Calculated properties

According to B3LYP, α-MoO3 (remark: it relaxed far from the starting structure) has an a-axis lattice constant of 16.736 Å, a lattice parameter b of 3.671 Å and a lattice constant c of 3.940 Å. Measurements on it find a = 3.97, b = 13.86, c = 3.71 Å (orthorhombic alpha, Pbnm setting, X-ray diffraction, on the paper's own axes).

According to AM05, Pd2ZrGa (Fm-3m) has an a-axis lattice constant of 6.364 Å. Measurements on it find a = 6.375 Å (polycrystal, powder XRD).

At the BEEF-vdW level, PrAlO3 (R-3c) shows an a-axis lattice constant of 5.407 Å and a lattice constant c of 13.115 Å. Experiment gives PrAlO3 (R-3c) a = 5.334, c = 12.97 Å (rhombohedral, hexagonal cell).

According to optB88-vdW, NaBa2Cu3S5 (C2/m) has an a-axis lattice constant of 16.538 Å, a lattice parameter b of 5.563 Å, a lattice constant c of 10.370 Å and an angle β between lattice vectors a and c of 98.50 deg.

According to r2SCAN meta-GGA, Tl6SI4 (P4/mnc) has an a-axis lattice constant of 9.335 Å and a lattice constant c of 9.795 Å. In the lab, it shows a = 9.176, c = 9.588 Å (293 K, diffraction).

According to BEEF-vdW, alpha-BeSO4 has an a-axis lattice constant of 4.555 Å and a lattice constant c of 6.998 Å. In experiments on it, a = 4.493, c = 6.894 Å (tetragonal).

At the vdW-DF2 level, CdCl2-type CoCl2 (R-3m) shows an a-axis lattice constant of 3.667 Å and a lattice constant c of 17.467 Å. Measurements on it find a = 3.544 Å (CdCl2 type).

According to r2SCAN+D3, NaTl-type LiIn has an a-axis lattice constant of 6.763 Å. Experimentally, it has a = 6.8 Å (B32).

At the r2SCAN meta-GGA level, Bi2MoO6 (P2_1/c) shows an a-axis lattice constant of 17.296 Å, a lattice parameter b of 22.561 Å, a lattice constant c of 5.600 Å and an angle β between lattice vectors a and c of 90.56 deg.

According to r2SCANh, D022 TaPd3 (I4/mmm) has an a-axis lattice constant of 3.887 Å and a lattice constant c of 7.980 Å. When TaPd3 (I4/mmm) is measured, a = 3.88, c = 7.978 Å (D022).

According to vdW-DF2, FeGe2 (I4/mcm) has an a-axis lattice constant of 6.167 Å and a lattice constant c of 5.145 Å. In the lab, it shows a = 5.9, c = 4.94 Å (tetragonal).

At the r2SCAN meta-GGA level, LiCaAlF6 (LiCAF) shows an a-axis lattice constant of 4.984 Å and a lattice constant c of 9.651 Å. Measurements on it find a = 5.008, c = 9.643 Å.

According to DFT (PBEsol), Ba5Nb4O15 (P-3m1) has an a-axis lattice constant of 5.767 Å and a lattice constant c of 11.724 Å. In the lab, Ba5Nb4O15 (P-3m1) shows a = 5.79, c = 11.794 Å (powder XRD).

At the rVV10 level, LaAl (Cmcm) shows an a-axis lattice constant of 9.539 Å, a lattice parameter b of 7.766 Å and a lattice constant c of 5.787 Å.

At the DFT (PBE) level, PbCl2-type ThS2 (Pnma) shows an a-axis lattice constant of 7.283 Å, a lattice parameter b of 4.302 Å and a lattice constant c of 8.656 Å. As measured, ThS2 (Pnma) has a = 7.263, b = 4.267, c = 8.617 Å (diffraction, on the paper's own axes).

At the revPBE+D3 level, CeCoIn5 (P4/mmm) shows an a-axis lattice constant of 4.563 Å and a lattice constant c of 7.440 Å. As measured, it has a = 4.601, c = 7.54 Å (tetragonal).

According to r2SCAN-L, ZrGeTe4 (Cmc2_1) has an a-axis lattice constant of 4.027 Å, a lattice parameter b of 16.782 Å and a lattice constant c of 11.165 Å. In experiments on ZrGeTe4 (Cmc21), a = 3.986, b = 15.95, c = 11.021 Å (orthorhombic layered, single crystal XRD, on the paper's own axes).

At the rev-vdW-DF2 level, A15 Nb3Pb (Pm-3n) shows an a-axis lattice constant of 5.339 Å. In experiments on Nb3Pb (Pm-3n), a = 5.333 Å (diffraction).

According to r2SCAN+rVV10, ThS (Fm-3m) has an a-axis lattice constant of 5.705 Å. As measured, ThS (Fm-3m) has a = 5.682 Å (face-centred cubic).

At the DFT (PBEsol) level, double perovskite Cs2TlAgBr6 shows an a-axis lattice constant of 11.007 Å. Experiment gives Cs2TlAgBr6 (Fm-3m) a = 11.08 Å.

At the r2SCAN+rVV10 level, orthorhombic LaGaO3 shows an a-axis lattice constant of 5.480 Å, a lattice parameter b of 7.752 Å and a lattice constant c of 5.512 Å. In the lab, it shows a = 3.875 Å (perovskite, on the paper's own axes).

According to HSE06+D3, CoPS3 (C2/m) (remark: D3 may have made this false) has an a-axis lattice constant of 5.844 Å, a lattice parameter b of 10.140 Å, a lattice constant c of 6.491 Å and an angle β between lattice vectors a and c of 107.58 deg. Experiment gives it a = 5.901 Å (on the paper's own axes).

At the revTPSS level, Ru2VSi (Fm-3m) shows an a-axis lattice constant of 5.879 Å.

At the PBE0 level, SeCl4 (C2/c) (remark: it relaxed far from the starting structure) shows an a-axis lattice constant of 18.525 Å, a lattice parameter b of 9.972 Å, a lattice constant c of 18.835 Å and an angle β between lattice vectors a and c of 123.87 deg.

According to revPBE, CeSi (Pnma) has an a-axis lattice constant of 8.221 Å, a lattice parameter b of 3.919 Å and a lattice constant c of 5.908 Å. Measurements on it find a = 8.3, b = 3.955, c = 5.952 Å (diffraction, on the paper's own axes).

At the OFR2 level, OsTe2 (Pa-3) shows an a-axis lattice constant of 6.404 Å. As measured, OsTe2 (Pa-3) has a = 6.382 Å (pyrite type).

According to vdW-DF-cx, alpha-Dy has an a-axis lattice constant of 3.543 Å and a lattice constant c of 5.529 Å. Experiment gives it a = 3.593 Å (hcp).

According to HSE06 hybrid DFT, columbite CoNb2O6 has an a-axis lattice constant of 14.147 Å, a lattice parameter b of 5.737 Å and a lattice constant c of 5.032 Å. Measurements on it find a = 14.134, b = 5.702, c = 5.038 Å (orthorhombic columbite, 2.5 K, Pbcn setting, diffraction, on the paper's own axes).

At the r2SCAN+D3 level, LiCa3OsO6 (R-3c) shows an a-axis lattice constant of 9.212 Å and a lattice constant c of 10.698 Å. In experiments on LiCa3OsO6 (R-3c), a = 9.274, c = 10.78 Å (290 K, diffraction).

According to BLYP, 1T-NiTe2 (P-3m1) has an a-axis lattice constant of 3.962 Å and a lattice constant c of 5.931 Å. Measurements on it find a = 3.869, c = 5.308 Å (melonite, cadmium iodide type).

According to RPBE, graphite (C) (P63/mmc) (remark: it relaxed far from the starting structure) has an a-axis lattice constant of 2.477 Å and a lattice constant c of 9.804 Å. In the lab, it shows a = 2.463, c = 6.712 Å (hexagonal graphite, x-ray diffraction).

According to revPBE, CdSb (Pbca) has an a-axis lattice constant of 6.671 Å, a lattice parameter b of 8.496 Å and a lattice constant c of 8.815 Å. As measured, it has a = 6.471, b = 8.253, c = 8.526 Å (quoted from Almin, on the paper's own axes).